First-principles data

Compound, Space group, Case, Theory, Remark, Result, observed
Lu2Pb2O7, No. 227, -, hybrid DFT (HSE06), -, computed energy gap 2.3 eV, -
TiCrLi4O6, No. 5, -, r2SCAN+U, -, volumetric mass density 3.60 g/cm^3; ΔE vs. competing phases 19 meV/atom, -
rock salt ScSb, -, -, r2SCAN+rVV10, -, surface energy γ of the lowest-energy face in its most stable termination 0.75 J/m²; work function of the most stable termination of the lowest-energy surface 4.33 eV, -
ordered Sb2Te1.5Se1.5, No. 8, -, "the study of doping limits (r2SCAN+rVV10, against HSE06's band edges)", -, n-type doping limit (E_CBM − E_F) 0.09 eV; E_pin(p-type) − E_VBM -0.46 eV, -
IrTiGe(110) surface, No. 46, -, DFT-PBEsol, -, surface formation energy 1.8 J/m², -
alpha-PbO2-type GeO2, No. 60, -, hybrid DFT (HSE06), -, computed energy gap 4.1 eV, "GeO2 (rutile, P42/mnm): band gap = 4.68 eV"
Sn8CuPb27Te36, No. 6, -, r2SCAN+rVV10, -, atomic volume 34 Å³/atom, -
Sn2Mg5K, No. 166, -, DFT (r2SCAN), -, net magnetic moment μ 0.0 μ_B/atom, -
ZnCN2, No. 122, -, DFT (r2SCAN), -, atomic volume 13 Å³/atom, "volume = 13.16 Å³/atom (293 K, diffraction)"
CdYCsSe3, No. 63, -, DFT (r2SCAN), -, high-frequency dielectric constant ε_∞ (r2SCAN) 5.09, -
SnRhTb, No. 189, -, DFT (r2SCAN), 4f moments left out, net magnetic moment μ 0.0 μ_B/atom, -
PbTiO3, Amm2, (013) surface, DFT (r2SCAN), -, surface formation energy 0.9 J/m², -
In3Pd4, No. 148, -, DFT (r2SCAN), -, volumetric mass density 10.66 g/cm^3; ΔE vs. competing phases 21 meV/atom; crystal binding energy relative to isolated atoms 3.94 eV/atom; D(E_F) 0.37 per eV per atom, -
Sn2ZrS4, No. 55, -, hybrid DFT (HSE06), -, computed direct band gap 1.48 eV; bandgap calculated with spin–orbit coupling (SOC) 1.48 eV, -
Mn2CaO4 marokite, -, -, DFT (r2SCAN), -, formation energy per atom -2.5 eV/atom, -
Cd4CuSe5, No. 119, face: (1 1 10), r2SCAN+rVV10, -, average surface energy of the equilibrium crystal shape 0.469 J/m²; relative area of the most exposed facet family in the Wulff construction 62 %; ECS flatness 1; elongation of the Wulff shape 1.02; equilibrium morphology sphericity 0.91; 5 nm particle formation energy -0.472 eV/atom, -
Pd6AgHg5, P2/m, -, r2SCAN+rVV10, -, computed energy gap 0.0 eV, -
In3BiS6, No. 11, -, r2SCAN+rVV10, -, computed direct band gap 1.96 eV, -
Ge23O48C, No. 5, -, r2SCANh, -, volumetric mass density 4.28 g/cm^3; ΔE vs. competing phases 80 meV/atom, -
Ga15Mg2Ca2, No. 166, -, DFT (r2SCAN), -, atomic volume 19 Å³/atom, -
YVO3, Pnma, -, r2SCAN+U, -, atomic volume 11 Å³/atom, volume = 11.14 Å³/atom (diffraction)
tellurite (TeO2), -, (001)-oriented surface, r2SCAN+D4, -, valence band maximum below the vacuum level 6.1 eV, -
Al2Sc4O, No. 139, -, r2SCAN+rVV10, -, atomic volume 19 Å³/atom, -
BaWO3, Pm-3m, -, r2SCAN+rVV10, -, net magnetic moment μ 0.0 μ_B/atom, -
V2BC, Cmcm, -, DFT (r2SCAN), -, "surface energy of the most stable facet and termination in the C-rich limit 1.56 J/m²; Φ (lowest-energy face, lowest-energy termination, C-rich limit) 4.00 eV", -
SnCdCu2Te2S2, No. 5, -, a search for surface states (r2SCAN+rVV10), -, computed total extent of surface states into the band gap 0.00 eV; computed in-gap extent of occupied surface states above the bulk VBM 0.00 eV; computed in-gap extent of unoccupied surface states below the bulk CBM 0.00 eV, -
Au3Pd6Te, No. 11, -, DFT (r2SCAN), -, bulk elastic modulus 153 GPa, -
IrLa16Si11(001) surface, No. 81, -, DFT (r2SCAN), perhaps lowered by a distortion, surface formation energy 1.0 J/m², -
Sc8RuCu2, C2/m, -, DFT (r2SCAN), -, volumetric mass density 4.39 g/cm^3; ΔE vs. competing phases -10 meV/atom; crystal binding energy relative to isolated atoms 4.47 eV/atom; D(E_F) 0.43 per eV per atom, -
LaCu2Sb2, P4/nmm, -, DFT (r2SCAN), -, modulus of rigidity (G) 26 GPa; modulus of elasticity 71 GPa, -
Heusler MnCo2Si(110) surface, -, -, DFT (r2SCAN), -, r²SCAN adsorption energy of F -0.879 eV, -
MnZnGeO4, No. 62, -, r2SCAN+U, -, modulus of rigidity (G) 48 GPa; modulus of elasticity 127 GPa, -